When wurtzite-stannite Li2CdGeS4 is calculated with revPBE, the atomic volume is 22.6 Å³/atom. Measurements on it find a volume of 21.10 Å³/atom (296 K, diffraction). We ran PBE+D3 on LaAu2Ge2 (I4/mmm, no. 139) and found that its atomic volume is 20.6 Å³/atom. When alpha-lithium orthoborate is calculated with r2SCAN, the atomic volume is 8.6 Å³/atom. In experiments on it, the volume is 8.74 Å³/atom (diffraction). We ran B3LYP on pyrochlore La2Hf2O7 (Fd-3m) and found that its atomic volume is 14.6 Å³/atom. When alpha-niobium dioxide is calculated with vdW-DF3-opt2, the atomic volume is 11.8 Å³/atom. Experiment gives it a volume of 11.72 Å³/atom (diffraction). We ran B3LYP on cesium tetrachloromercurate (Pnma, no. 62) and found that its atomic volume is 41.4 Å³/atom. Measurements on Cs2HgCl4 (Pnma) find a volume of 35.14 Å³/atom (diffraction). We ran r²SCAN+D3 on B19 TiPd (Pmma) and found that its atomic volume is 15.2 Å³/atom. As measured, TiPd (Pm-3m) has a volume of 16.08 Å³/atom (diffraction). We ran r2SCAN on LaV2Al20 (Fd-3m, no. 227) and found that its atomic volume is 16.5 Å³/atom. Measurements on it find a volume of 16.99 Å³/atom (diffraction). We ran optB88-vdW on cubic potassium manganese trifluoride and found that its atomic volume is 14.8 Å³/atom. Measurements on it find a volume of 14.65 Å³/atom (293 K, diffraction). We ran revTPSS on orthorhombic palladium disulfide and found that its atomic volume is 19.7 Å³/atom. As measured, PdS2 (Pbca) has a volume of 18.99 Å³/atom (diffraction). We ran vdW-DF-cx on CdI2-type hafnium ditelluride and found that its atomic volume is 28.9 Å³/atom. We ran RPBE on PdH (Fm-3m) and found that its atomic volume is 9.0 Å³/atom. Experiment gives PdH (Fm-3m) a volume of 8.12 Å³/atom (diffraction).